LDA predicts that YFe3 (space group R-3m) (+1.5% axial strain in the [0001] direction) (remark: doubtful: the result may owe much to the strain of another method's geometry) has a largest local magnetic moment (spin contribution) of 2.228 Bohr magnetons. Experiment gives unstrained YFe3 (R-3m) an ordered moment of 1.77 μB (polycrystal, for Fe, 2 K, mean over Fe sites).
PET-MAD-S 1.6 (machine-learned potential) gives ZrGe2N4 (space group R3m) a Voigt–Reuss–Hill shear modulus of 85.69 GPa, a polycrystalline Young's modulus (Hill) of 224.8 GPa, a C11 of 335.4 GPa, a C12 of 159.6 GPa, a C13 of 128.9 GPa and a C33 of 294.5 GPa.
MACE-MPA-0 (machine-learned potential) gives Zn6GaAl3O12 (space group Cm) (+1% uniaxial strain along [001]) a cell volume per atom of 11.1 Å³ per atom.
PBEsol predicts that TaNbSb2 (space group P1) (Cm ordered phase) has a total-energy difference E − E(ordered Pc) of 0.247 meV/atom.
PBE gives W3MoC4 (space group Amm2) (+0.75% axial strain in the [100] direction) a cell parameter a of 2.944 angstrom, a b of 5.679 angstrom, a lattice parameter c of 10.09 angstrom, a volumetric mass density of 13.70 g/cm^3, an average nearest-neighbor distance of 2.202 angstrom and a minimum distance from W to its nearest neighbors of 2.198 angstrom.
SevenNet-0 (machine-learned potential) predicts that K2PtCl6-type Rb2ZrCl6 has a polycrystalline P-wave velocity of 2.140 km/s, a transverse acoustic velocity vT in polycrystalline form of 1.072 km/s and a Debye temperature from elastic constants of 113.2 K.
MACE-MPA-0 (machine-learned potential) gives HfZrCN (space group P2_1/m) (remark: without LO-TO splitting) a maximum zone-center phonon frequency (no LO-TO splitting) of 576 1/cm.
PBE+D3(BJ) gives W4SeS7 (space group R3m) (-0.5% biaxial strain parallel to (0001)) a static dielectric constant κ of 12.0.
HSE06 predicts that Si3GeO8 (space group Pmm2) (on the lattice of SnSi3O8) has a calculated direct band gap of 4.372 eV.
PBEsol gives GaAlO3 (space group Cm) (+1% biaxial strain in the (001) plane) a cell parameter a of 12.16 angstrom, a b of 3.013 angstrom, a lattice parameter c of 5.708 angstrom, a volumetric mass density of 4.736 g/cm^3, an average nearest-neighbor distance of 1.832 angstrom and a minimum distance from O to its nearest neighbors of 1.780 angstrom.
PET-OMat-S (machine-learned potential) predicts that AgAuSn2 (space group P-3m1) has an E_f of -0.12 eV atom⁻¹.
PBE predicts that CoNi3Si8 (space group Cmmm) has a cell parameter a of 7.652 angstrom, a b of 10.77 angstrom, a lattice parameter c of 3.833 angstrom, a volumetric mass density of 4.831 g/cm^3, an average nearest-neighbor distance of 2.323 angstrom and a minimum distance from Si to its nearest neighbors of 2.309 angstrom.
r2SCAN gives rutile NbO2 (at a pressure of 12 GPa) a cell parameter a of 4.883 angstrom, a lattice parameter c of 2.838 angstrom, a volumetric mass density of 6.130 g/cm^3, an average nearest-neighbor distance of 1.971 angstrom, a minimum distance from Nb to its nearest neighbors of 1.971 angstrom and a maximum distance from Nb to its first-shell neighbors of 2.052 angstrom. Measurements on NbO2 (rutile type, P42/mnm) at ambient pressure find a density of 5.9 g/cm³. Measurements on NbO2 (rutile, P42/mnm) at ambient pressure find a = 4.84 Å.
LDA gives ScAlGa2O6 (space group R3) an E_f of -2.86 eV atom⁻¹.
LDA predicts that Nb4AlN5 (space group R-3m) has an E_f of -1.42 eV atom⁻¹.
CHGNet 0.3.0 (machine-learned potential) gives tetragonal ZrO2 (-1.2% biaxial strain parallel to (001)) (remark: without LO-TO splitting) a maximum zone-center phonon frequency (no LO-TO splitting) of 585 1/cm. As measured, unstrained ZrO2 (tetragonal, P42/nmc) has a highest zone-centre phonon of 648 cm⁻¹ (powder, Raman spectroscopy).
rSCAN predicts that W3ZrSe4Te4 (space group P3m1) (remark: doubtful: it includes the strain energy of another functional's geometry) has an E_f of -0.49 eV atom⁻¹.
PBE predicts that ZrTiS4 (space group P-4m2) (remark: doubtful: it includes the strain energy of another functional's geometry) has an E_f of -1.16 eV atom⁻¹.
MACE-MPA-0 (machine-learned potential) predicts that CoNi4Si10 (space group R-3m) (-1% uniaxial strain along [0001]) has an energy difference ΔE with respect to the unstrained lattice of 0.799 meV/atom and a uniaxial stress (tension positive) of -1.943 GPa.
PBEsol gives WC-type NbN (space group P-6m2) (+2% uniaxial strain along [1-100]) a min. optical phonon freq. at Γ (imag. as negative) of 515.4 1/cm.
LDA predicts that GaN (space group P-6m2) has a near-Fermi-level density of states (DOS, window half-width ≈ 0.2 eV) of 0.299 states/eV per atom, an average vF of 4.873 10⁵ m/s and a ΔE relative to the WZ phase of 938.0 meV/atom.
r2SCAN predicts that Ta3NbO10 (space group Pmm2) (+4.5% uniaxial strain along [001]) has a maximum distance from Ta to its first-shell neighbors of 2.290 angstrom and an avg. transverse strain εT of -1.353 %.
PBE gives YP2 (space group P6/mmm) a cell volume per atom of 18.7 Å³ per atom.
PBE gives ScGa3C3 (space group P63/mmc) an E_f of 0.06 eV atom⁻¹.